DFT results

Calculations on the (20-21) face of hexagonal close-packed thulium with r2SCAN+rVV10 yield a surface energy of 1.30 J/m^2. With r2SCAN+U, we obtain for VPtO4 (space group I4_1md, No. 109) (remark: without scattering by spins) a κph,a (300 K, r2SCAN+U BTE) of 22.51 W/(m·K), a lattice thermal conductivity along the b axis at 300 K (BTE, r2SCAN+U) of 22.51 W/(m·K), a c-axis lattice thermal conductivity at 300 K from the Boltzmann transport equation with r2SCAN+U of 34.46 W/(m·K), a maximum directional κL at 300 K from the r2SCAN+U phonon Boltzmann transport equation of 34.46 W/(m·K) and an average κL at 300 K without isotope scattering (r2SCAN+U, phonon BTE) of 26.60 W/(m·K). Calculations on ScAl3N4 (space group Cm) with HSE06 yield a HSE06 Raman shift of the most intense line above 50 cm⁻¹ of 639 cm-1, a HSE06-calculated scattering efficiency S of the strongest Raman band above 50 cm⁻¹ of 49.0 10⁻⁹ per cm and steradian, a total Raman dS/dΩ (HSE06, non-LO modes with ω > 50 cm⁻¹) of 208.8 10⁻⁹ per cm and steradian, a HSE06 area fraction of the strongest peak in the Raman spectrum of 23 % and a highest Γ-point phonon frequency without LO–TO splitting (HSE06) of 759 cm-1. With r2SCAN+U with independent particles and r2SCAN+U's gap, at long wavelengths, we obtain for Mg3NiO4 (space group Pm-3m) a static birefringence Δn (IPA) of 0.000 and a long-wavelength refractive index (IPA) of 1.89. With r2SCAN, Reuss's bound at 300 K, we obtain for ordered Sn0.75Si0.25O2 (space group Immm, No. 71) a BR (300 K, r2SCAN) of 204.8 GPa. With an independent-particle absorption spectrum (r2SCAN, shifted to HSE06's gap), we obtain for ordered ZnSe0.5S0.5 (space group P-4m2, No. 115) a calculated absorption onset relative to the band gap of 0.04 eV. Calculations on NaSi3BO8 (space group P-1) with r²SCAN yield a volume per atom of 11.3 Å3/atom. In the lab, it shows a volume of 11.33 Å³/atom (diffraction). Calculations on Sr3Sc2Ge3O12 (space group Ia-3d) with r²SCAN yield a modulus of elasticity in shear of 70 GPa and an elastic modulus (E) of 177 GPa. With r²SCAN, we obtain for CuAu-ordered Ga2AsP (space group P-4m2) a net spin moment of 0.00 μB/atom. Calculations on the (100) face of MoTa8 (space group I4/mmm, No. 139) with r²SCAN yield a work function Φ of 3.76 eV. With r2SCAN, at 300 K with vibrations, we obtain for TaScN2 (space group P6_3/mmc, No. 194) a r2SCAN volume at 300 K including vibrational effects of 10.81 Å3/atom. With r2SCAN, for the best-conducting or the mean polarisation, we obtain for AgCaSr (space group P2_1/c, No. 14) a lowest plasmon energy (best-conducting or mean polarization) of 4.32 eV.